{"formula": "LiH", "sg": "Fm-3m", "case": "Mn substituting for Li, 1 in 27", "xc": "PW91", "calculated widest DOS gap near the Fermi level EF [eV]": 2.044, "calculated gap between the highest occupied and lowest unoccupied levels [eV]": 0.925}
{"formula": "BaSi6N8O", "sg": "Cm", "case": "V substituting for Si (next to 3 N and 1 O), 1 in 12", "xc": "LDA", "calculated widest DOS gap near the Fermi level EF [eV]": 1.734, "calculated gap between the highest occupied and lowest unoccupied levels [eV]": 0.296}
{"formula": "rhombohedral Cd6SSe5", "sg": "R3, #146", "xc": "HSE06@PBE", "calculated widest DOS gap near the Fermi level EF [eV]": 1.473, "calculated gap between the highest occupied and lowest unoccupied levels [eV]": 1.473}
{"formula": "Ge4Si", "sg": "C2/m", "xc": "GFN1-xTB (tight binding)", "calculated widest DOS gap near the Fermi level EF [eV]": 0.201, "calculated gap between the highest occupied and lowest unoccupied levels [eV]": 0.201, "observed": "Ge0.8Si0.2 (alloy, Fd-3m): band gap 0.86 eV (single crystal)"}
{"formula": "MgZn2S3", "sg": "P3m1", "case": "neutral S interstitial, 24-atom cell", "xc": "HSEsol", "calculated widest DOS gap near the Fermi level EF [eV]": 3.127, "calculated gap between the highest occupied and lowest unoccupied levels [eV]": 3.127}
{"formula": "trigonal La2O2Se", "sg": "P-3m1, #164", "xc": "HSE06@PBE", "calculated widest DOS gap near the Fermi level EF [eV]": 3.504, "calculated gap between the highest occupied and lowest unoccupied levels [eV]": 3.504}
{"formula": "trigonal Ga6P5As", "sg": "P3m1, #156", "xc": "HSE06@PBE", "calculated widest DOS gap near the Fermi level EF [eV]": 2.014, "calculated gap between the highest occupied and lowest unoccupied levels [eV]": 2.014}
{"formula": "MgZnO2", "sg": "R-3m", "case": "N substituting for O, under +2.4% of biaxial strain in the (0001) plane ({111} on the underlying cubic axes), 1 in 14", "xc": "r2SCAN", "calculated widest DOS gap near the Fermi level EF [eV]": 2.003, "calculated gap between the highest occupied and lowest unoccupied levels [eV]": 0.620, "observed": "MgZnO2 (alloy, P63mc): band gap 4.5 eV (film)"}
{"formula": "tetragonal Bi2O2Se", "sg": "I4/mmm, #139", "xc": "r2SCAN", "calculated widest DOS gap near the Fermi level EF [eV]": 0.909, "calculated gap between the highest occupied and lowest unoccupied levels [eV]": 0.909}
{"formula": "monoclinic MgSr2B2O6", "sg": "C2/m, #12", "xc": "HSE06@PBE", "calculated widest DOS gap near the Fermi level EF [eV]": 6.379, "calculated gap between the highest occupied and lowest unoccupied levels [eV]": 6.379, "observed": "optical gap 7.21 eV (single crystal, UV cut-off edge in transmission)"}
{"formula": "rhombohedral ZnSnSeTe", "sg": "R3m, #160", "case": "neutral V_Zn, simulation box of 28 atoms", "xc": "PBE+D3(BJ)", "calculated widest DOS gap near the Fermi level EF [eV]": 0.656, "calculated gap between the highest occupied and lowest unoccupied levels [eV]": 0.000}
{"formula": "InGaAlAs3", "sg": "Pmm2", "xc": "HSEsol", "calculated widest DOS gap near the Fermi level EF [eV]": 1.496, "calculated gap between the highest occupied and lowest unoccupied levels [eV]": 1.496}
{"formula": "wurtzite AlN", "case": "neutral V_Al, -0.5% biaxial strain in the (0001) plane, 36-atom supercell", "xc": "WC", "calculated widest DOS gap near the Fermi level EF [eV]": 3.265, "calculated gap between the highest occupied and lowest unoccupied levels [eV]": 0.388, "observed": "undoped AlN (wurtzite, P63mc): band gap 6.23 eV"}
{"formula": "tetragonal TiZrBa2O6", "sg": "P4mm, #99", "xc": "HSE06", "calculated widest DOS gap near the Fermi level EF [eV]": 3.935, "calculated gap between the highest occupied and lowest unoccupied levels [eV]": 3.935, "observed": "TiZrBa2O6 (alloy, Pm-3m): band gap 3.3 eV (diffuse reflectance)"}
{"formula": "monoclinic Ga3PAs2", "sg": "Cm, #8", "case": "Ge_P, on 1 of 6 sublattice sites", "xc": "PBE", "calculated widest DOS gap near the Fermi level EF [eV]": 0.472, "calculated gap between the highest occupied and lowest unoccupied levels [eV]": 0.000}
{"formula": "monoclinic Al3InSb2As2", "sg": "C2, #5", "xc": "PBE+D3", "calculated widest DOS gap near the Fermi level EF [eV]": 1.143, "calculated gap between the highest occupied and lowest unoccupied levels [eV]": 1.143}